DFT results

formula & symmetry & experiment & theory & formation energy per atom [eV/atom] \\
\hline
HfRh2Sc & No. 139 & - & r²SCAN & -0.99 \\
thenardite-type Ag2O4S & - & formation enthalpy = -170.5 kcal/mol (II, 298 K) & r2SCANh & -1.02 \\
Li2SrAg2 & P4/mmm & - & r²SCAN & -0.19 \\
BiLuTe3 & No. 160 & - & r2SCAN+rVV10 & -0.89 \\
ordered Mg0.8Zn0.2Se & No. 160 & - & HSE06 & -1.30 \\
KPb4S5 & C2/m & - & r2SCAN+rVV10 & -0.74 \\
Pt2AuPb4 & R-3m & - & r²SCAN & -0.23 \\
Ti2Pt & Fd-3m & - & r²SCAN & -0.75 \\
F6LiRu & No. 148 & - & r²SCAN & -2.34 \\
GaNY3 & No. 221 & - & r²SCAN & -1.12 \\
CaLaAgF6 & P3 & - & r²SCAN & -3.66 \\
Al2CNOSc & No. 166 & - & HSE06 & -1.72 \\
Mg4Nb2O9 & No. 14 & Mg4Nb2O9 (P-3c1): formation enthalpy = -4424 kJ/mol (powder, DSC heat of reaction of MgO with Nb2O5) & HSE06 & -2.76 \\
ordered ZnSe0.25S0.75 & No. 215 & - & r²SCAN & -0.94 \\
Ba2Bi4Cd3 & No. 64 & - & r2SCAN+rVV10 & -0.60 \\
C3Dy2N6 & No. 12 & - & rev-vdW-DF2 & -0.88 \\
B3Ir7Zn5 & No. 51 & - & r²SCAN & -0.32 \\
CdLi2O4Ti & No. 121 & - & r2SCANh & -2.43 \\
Au2GaNa & No. 62 & - & r²SCAN & -0.35 \\
AgCuAl2S4 & I-4 & - & HSE06 & -0.94 \\
Ir3NiNp2 & No. 166 & - & r²SCAN & -0.69 \\
Ni5(SeO3)4Br2 & P-1 & - & r2SCAN+U & -1.04 \\
FO7Ta3 & No. 35 & - & r²SCAN & -3.16 \\
MoO6Sc2 & No. 150 & - & r²SCAN & -3.07 \\
ReTiW & No. 63 & - & r²SCAN & -0.36 \\
GaSb3Ta2 & No. 115 & - & r²SCAN & -0.14 \\
BaGeO6Te & No. 149 & - & r2SCAN+rVV10 & -2.03 \\
OsSn & No. 198 & - & r²SCAN & 0.46 \\
Ba4O3 & R-3m & - & vdW-DF3-opt2 & -2.32 \\
ordered Hg0.5Cd0.25Zn0.25S & No. 82 & - & r2SCAN+rVV10 & -0.53 \\
BPd3 & No. 62 & - & r²SCAN & -0.27 \\
BrGa & No. 63 & - & r2SCAN+rVV10 & -0.52 \\